Calculated properties

beta-Na2S2 / DFT (PBE) / computed band gap: 1.22 eV
CdCl2-type NiCl2 (R-3m, No. 166) / optB86b-vdW / computed band gap: 1.09 eV [measured: band gap 4.7 eV]
cubic Y2O3 / PBE0 / computed band gap: 6.40 eV [measured: band gap 5.6 eV (approximate)]
BaPd(IO3)4 (P1) / HSEsol / computed band gap: 3.96 eV [measured: band gap 1.97 eV (UV-vis diffuse reflectance)]
hexagonal CuSe / r2SCAN+rVV10 / computed band gap: 0.00 eV
BeAl2O4 (Pnma, No. 62), on the r2SCAN structure / PBE0 / computed band gap: 9.08 eV [measured: band gap 9.0 eV (single crystal, 300 K, estimate from VUV reflection and luminescence excitation spectra)]
PbBiO2Cl (Cmcm), on the r2SCAN structure / evGW0 / computed band gap: 3.62 eV [measured: optical gap 2.45 eV (at an unstated temperature, by diffuse reflectance, on a powder)]
zircon-type ScPO4 (I41/amd) / r2SCAN0 / computed band gap: 7.92 eV [measured: optical gap 7.0 eV (single crystal, excitonic)]
Cs2Ag2TiS4 (P4_2/mcm, No. 132), on the r2SCAN+rVV10 structure / r2SCANh / computed band gap: 2.34 eV [measured: band gap 2.44 eV (optical absorption)]
BaZnOS (Cmcm, No. 63) / MS2 / computed band gap: 2.57 eV [measured: band gap 3.9 eV (powder, diffuse reflectance)]
strontium hexaferrite (SrFe12O19) / DFT (PBE) / computed band gap: 0.00 eV [measured: smallest direct gap 1.7 eV]
alpha-FeP4, on the r2SCAN structure / HLE17 / computed band gap: 1.28 eV [measured: band gap 0.32 eV (monoclinic, 300 K, thermal gap, twice the resistivity activation energy, resistivity vs temperature)]
inverse spinel NiFe2O4 (Imma, No. 74), on the r2SCAN+U structure / r2SCAN0 / computed band gap: 4.06 eV
AgNbO3 (Pbcm, No. 57) / r2SCAN+rVV10 / computed band gap: 1.99 eV [measured: band gap 2.8 eV (polycrystal, UV-vis absorption)]
ErCl3 (C2/m) / optB86b-vdW (remark: 4f levels left out) / computed band gap: 4.64 eV
Ba2YGaTe5 (Cmc2_1, No. 36) / rVV10 / computed band gap: 0.23 eV [measured: band gap 1.08 eV (powder, diffuse reflectance)]
cubic Rb2TeBr6, on the r2SCAN+rVV10 structure / DD-r2SCANH with spin-orbit coupling / computed band gap: 3.06 eV [measured: optical gap 2.19 eV (optical)]
BiTeI (P3m1, No. 156) / PBE+D3 / computed band gap: 1.14 eV [measured: band gap 0.38 eV]
orthorhombic Ba2SiO4 (Pnma), on the r2SCAN structure / G0W0 from HSE06 / computed band gap: 7.87 eV
olivine-type Mg2GeSe4, on the r2SCAN structure / hybrid DFT (HSE06) / computed band gap: 2.43 eV [measured: band gap 2.02 eV (orthorhombic, single crystal)]
CeWO4Cl (Pc, No. 7), on the r2SCAN+U structure / PBE0 / computed band gap: 3.68 eV
InPS4 (I-4) / r2SCAN0 / computed band gap: 4.60 eV [measured: band gap 3.44 eV]
chalcopyrite ZnGeP2 / vdW-DF2 / computed band gap: 0.45 eV [measured: band gap 2.2 eV (chalcopyrite, 0 K, direct)]
Nd2Te3 (Pnma, No. 62), on the r2SCAN+rVV10 structure / r2SCANh (remark: 4f levels left out) / computed band gap: 0.54 eV [measured: Nd2Te3 (phase not stated): band gap 0.8 eV]